Computed values

compound & symmetry & case & measured & method & remark & result \\
\hline
Fe1 Sn1 U1 & P-62m & - & - & DFT (r2SCAN) & doubtful & magnetic moment 0.40 μB per atom \\
C$_{12}$H$_{10}$Cl$_2$HgN$_2$O$_4$ & P-1 & - & - & HSE12 & - & electron effective mass 5.02 electron masses \\
YbNiIn2 & Cmcm & - & - & hybrid DFT (HSE06) & - & density of states within about 0.2 eV of the Fermi level 0.369 states/eV per atom \\
C6H15Cl3CuN2O & Pna21 & at 0.5 GPa & C6H15Cl3CuN2O (Pna21) at ambient pressure: volume = 9.76 Å³/atom (93 K, diffraction) & r2SCAN+D3(BJ) & - & volume 9.2 Å³ per atom \\
copper pyrophosphate & P2$_1$/c & - & - & CAM-B3LYP & - & magnetic moment 0.18 μB per atom \\
ordered InAs$_{0.2}$Sb$_{0.8}$ & R3m & (0001) biaxial strain, ε = +4.5% & - & DFT (r2SCAN) & - & density of states within about 0.2 eV of the Fermi level 0.055 states/eV per atom; energy relative to the unstrained cell 37.16 meV/atom; mean in-plane stress, positive in tension 3.650 GPa \\
Cu1 V1 & P4/mmm & - & - & PBEsol+SOC & - & density of states within about 0.2 eV of the Fermi level 1.148 states/eV per atom \\
Gd1 Mn1 Si1 & P4/nmm & (100) biaxial strain, ε = +0.5% & unstrained Gd1 Mn1 Si1 (P4/nmm): saturation moment per atom = 1.667 μB (magnetisation) & DFT (r2SCAN) & - & magnetic moment 3.22 μB per atom \\
Al3 Ga1 La2 Rh4 & P-4m2 & - & - & PET-OMat-S (machine-learned potential) & - & lowest optical phonon at the zone centre (negative if imaginary) 40.41 cm⁻¹ \\
B2 Ga1 In1 N4 & P3m1 & - & - & DFT (PBEsol) & without LO-TO splitting & highest zone-center phonon 1144 cm⁻¹ \\
K2 Mn1 O8 Pb1 V2 & P-3m1 & - & - & PET-OMat-S (machine-learned potential) & - & lowest optical phonon at the zone centre (negative if imaginary) -58.57 cm⁻¹ \\
Al1 B2 Ga5 N8 & P3m1 & 6 GPa & - & DFT (PBEsol) & - & volume 9.6 Å³ per atom \\
Nb7 Pt1 & R-3m & - & - & DFT (PBEsol) & - & elastic constant C33 300.1 GPa; elastic constant C44 75.15 GPa; Poisson's ratio (Hill average) 0.339; longitudinal speed of sound in a polycrystal 5.389 km/s; transverse speed of sound in a polycrystal 2.661 km/s; elastic Debye temperature 345.1 K \\
C34H54Se2 & P-1 & - & - & HISS & - & theoretical smallest direct gap 3.751 eV; hole mass (harmonic mean over directions) 2.982 m_e \\
Ta3Co7MoAl & P3m1 & - & - & HSEsol & - & theoretical band gap 0.00 eV \\
Fe1 Pd1 Se4 & P-1 & - & - & hybrid DFT (HSE06) & doubtful: it includes the strain energy of another functional's geometry & formation energy -0.18 eV per atom \\